{"compound": "zinc tungstate (ZnWO4)", "system": "thin (001)-oriented layer, about 8 Å thick ({101} on the underlying tetragonal axes)", "method": "DFT (PBEsol)", "unit-cell parameter a [Å]": 4.669, "b [Å]": 5.534, "mean nearest-neighbour distance [Å]": 1.857, "thickness between the outermost atoms [Å]": 6.936}
{"compound": "Ni2AgIn2", "space_group": "#164", "method": "DFT (PBEsol)", "minimum optical phonon frequency ω_min at the Γ point (imaginary modes negative) [1/cm]": 60.69}
{"compound": "CsCeS2", "space_group": "#166", "system": "As replacing S, 1 in 14", "method": "DFT (PBEsol)", "calculated largest energy gap near the Fermi level [eV]": 1.197, "calculated E_LUMO − E_HOMO [eV]": 0.000}
{"compound": "Ca3Au4Ge2", "space_group": "#12", "method": "r²SCAN+SOC", "average DOS within approximately ±0.4 eV of the Fermi level [states/eV per atom]": 0.408}
{"compound": "Mg2NbN3", "space_group": "#15", "method": "r2SCAN meta-GGA", "mh* (harmonic average over directions) [m0]": 0.663, "polycrystalline shear modulus in the Voigt-Reuss-Hill approximation [GPa]": 76.94, "VRH Young's modulus [GPa]": 198.6, "ν_VRH": 0.291, "longitudinal wave velocity of the polycrystalline aggregate [km/s]": 7.917, "shear sound speed (polycrystalline) [km/s]": 4.302}
{"compound": "(11-20) HfTaB4 surface", "space_group": "#191", "system": "9.3 Å film", "method": "HSE12s+SOC", "calculated band gap Eg [eV]": 0.00}
{"compound": "(100) MgZr2In surface", "space_group": "#139", "system": "6.5 Å film", "method": "DFT (PBEsol)", "average DOS within approximately ±0.2 eV of the Fermi level [states/eV per atom]": 1.265}
{"compound": "(10-10) YZrP2 surface", "space_group": "#166", "system": "8.8 Å film", "method": "r²SCAN+D3(BJ)", "surface energy σ [J/m²]": 2.22}
{"compound": "Ca3Y3AgS8", "space_group": "#166", "system": "neutral missing Ca atom, 30-atom cell, from the pure elements", "method": "DFT (PBEsol)", "remark": "doubtful", "ΔEf [eV]": 4.20}
{"compound": "Sc2CrO6", "space_group": "I-42m", "method": "evGW0@PBEsol", "median energy of optical transitions [eV]": 8.799}
{"compound": "potassium polonide (K2Po)", "space_group": "#225", "system": "(111)-oriented surface, 9.6 Å film", "method": "DFT (PBEsol)", "CBM depth below vacuum [eV]": 1.83}
{"compound": "Sc2SnS4", "space_group": "#123", "system": "N replacing S (next to 4 Sc and 2 Sn), 25% N", "method": "r2SCAN meta-GGA", "unit-cell parameter a [Å]": 5.140, "lattice parameter c [Å]": 5.205, "mean dopant-site bond length (CN = 6) [Å]": 2.600, "relative variation of the volume per atom [%]": -8.026}
{"compound": "TiAl3-type Pd3In", "space_group": "I4/mmm", "system": "Co substituting for Pd (site 1 of 2), 1 in 24", "method": "DFT (PBEsol)", "energy of substitution [eV]": 1.03}
{"compound": "CaPb2O2Cl2", "space_group": "C2/m", "system": "sheet, 2 layers", "method": "r²SCAN+rVV10", "CBM depth below vacuum [eV]": 3.16}
{"compound": "ordered In0.25Al0.75P0.5Sb0.5", "space_group": "#35", "system": "Ge replacing Sb, 1 in 8", "method": "PET-OMAD-S+D3(BJ) (machine-learned potential)", "energy of substitution [eV]": 0.48}
{"compound": "(100) Sc4Ru3Fe surface", "space_group": "#139", "system": "11.2 Å film", "method": "DFT (PBEsol)", "surface energy σ [J/m²]": 1.98}
{"compound": "silver nitrate (AgNO3)", "space_group": "#167", "system": "Cu replacing Ag, 1 in 6", "method": "r2SCAN meta-GGA", "energy of substitution [eV]": 0.12}
{"compound": "ordered In0.6Al0.4P0.2Sb0.8", "space_group": "#160", "method": "r2SCAN meta-GGA", "volume [Å^3/atom]": 30.9}
{"compound": "CaLaCuTe3", "space_group": "#11", "method": "DFT (PBEsol)", "minimum optical phonon frequency ω_min at the Γ point (imaginary modes negative) [1/cm]": 26.20}
{"compound": "vanadium pentoxide (V2O5)", "space_group": "#2", "system": "Lu replacing vanadium (5-fold site), 1 in 8", "method": "HSE06 hybrid DFT", "calculated E_LUMO − E_HOMO [eV]": 0.286, "total spin moment ms of the cell [Bohr magnetons]": 2, "largest local spin magnetic moment μ_spin [Bohr magnetons]": 1.113}
{"compound": "ZnTe", "space_group": "R-3m", "experiment": "ZnTe (sphalerite, F-43m): band gap 2.2 eV", "method": "GLLB-SC", "calculated band gap Eg [eV]": 1.12}
{"compound": "zirconium tungstate (ZrW2O8)", "space_group": "#164", "system": "freestanding sheet, 2 layers", "experiment": "bulk ZrW2O8 (P213): band gap 4.0 eV (powder)", "method": "DFT-LDA", "calculated band gap Eg [eV]": 3.31}
{"compound": "(110) YMoN3 surface", "space_group": "#11", "system": "11.9 Å film", "method": "DFT (PBEsol)", "calculated band gap Eg [eV]": 1.34}
{"compound": "(010) RbHg2InTe4 surface", "space_group": "#23", "system": "8.8 Å film", "method": "HSE06 hybrid DFT", "mean nearest-neighbour distance [Å]": 2.813, "slab thickness between the outermost nuclei [Å]": 7.910, "separation of the closest pair of atoms [Å]": 2.638}
{"compound": "(001) YCu4P2 surface", "space_group": "#136", "system": "3.7 Å film", "method": "r²SCAN+SOC", "vacuum work function [eV]": 3.56}
{"compound": "Mn2AuN", "space_group": "R-3m", "system": "(11-20) surface, 4.3 Å film", "method": "HSE06 hybrid DFT", "calculated band gap Eg [eV]": 0.00}
{"compound": "Sr4Mg2In6Al7Cd", "space_group": "#5", "system": "close pair", "method": "HSE06 hybrid DFT", "average DOS within approximately ±0.4 eV of the Fermi level [states/eV per atom]": 0.233}
{"compound": "Li4Sr3Si2N6", "space_group": "#12", "method": "HSEsol", "calculated largest energy gap near the Fermi level [eV]": 3.116, "calculated E_LUMO − E_HOMO [eV]": 3.116}
{"compound": "ordered Sc4Pt2CuZn0.5Cd0.5", "space_group": "#10", "method": "HSE06 hybrid DFT", "volume [Å^3/atom]": 18.1}
{"compound": "Cs4STe", "space_group": "R-3m", "method": "DFT (PBEsol)", "remark": "doubtful: it relaxed to a cell whose proportions differ from the given one's by over 8%", "K0 [GPa]": 13}
{"compound": "Sn11Si", "space_group": "#5", "method": "HSE06 hybrid DFT", "median energy of optical transitions [eV]": 2.129}
{"compound": "Tl2HgGeTe4", "space_group": "#121", "experiment": "volume 30.85 Å³/atom (175 K, diffraction)", "method": "HSE06 hybrid DFT", "volume [Å^3/atom]": 32.9}